Simulation summary

[mBEEF] MoNbS4 (Pmma, no. 51): average DOS within approximately ±0.4 eV of the Fermi level = 0.477 states/eV per atom
[OFR2] CrB2 (R-3m, no. 166), -2.4% (10-10) biaxial strain: average DOS within approximately ±0.2 eV of the Fermi level = 0.383 states/eV per atom, total energy per atom referenced to zero strain = 21.59 meV atom⁻¹, mean in-plane stress σ∥ (positive = tensile) = -19.02 GPa
[r2SCAN+SOC] Ti2ZrTaW4Si4 (Amm2, no. 38): calculated band gap = 0.00 eV
[Stillinger-Weber (force field)] HgZn3S2Se2 (R3m) (remark: without LO-TO splitting): top zone-centre optical mode = 452 cm^-1
[r2SCAN] TaNb2MoC4 (P-1, no. 2), C2/m configuration: length of lattice vector a = 3.138 Å, cell length b = 5.427 Å, cell parameter along the c axis = 5.483 Å, calculated density = 9.636 g/cm^3, average nearest-neighbor distance = 2.199 Å
[TPSS] NiAs-type MgTe, +4.5% (0001) biaxial strain: calculated Eg (direct) = 1.214 eV [expt.: unstrained MgTe (F-43m): band gap = 3.6 eV]
[r2SCAN] TiMn2Fe5 (I4/mmm), at 10 GPa (remark: doubtful): average volume per atom = 11.6 Å³/atom
[PET-OMat-S (machine-learned potential)] CoCuP (F-43m, no. 216): compression modulus = 162 GPa
[r2SCAN] K2CuAuF6 (I4/mmm): average volume per atom = 15.2 Å³/atom
[PBEsol] CaMn2O5 (Pmmn, no. 59), +2% strain applied along the [001] axis: maximum spin magnetic moment on a single atom = 2.131 Bohr magnetons, total energy per atom referenced to zero strain = 0.358 meV atom⁻¹, tension-positive uniaxial stress = 0.561 GPa
[r2SCAN] NbW2Mo4 (C2/m, no. 12), [001] axis strained by +1.6%, remaining dimensions unchanged: average DOS within approximately ±0.2 eV of the Fermi level = 0.463 states/eV per atom, tension-positive uniaxial stress = 6.320 GPa
[r2SCAN] Cu2InMnSe4 (I-42m, no. 121): total magnetic moment per atom = 0.50 μB per atom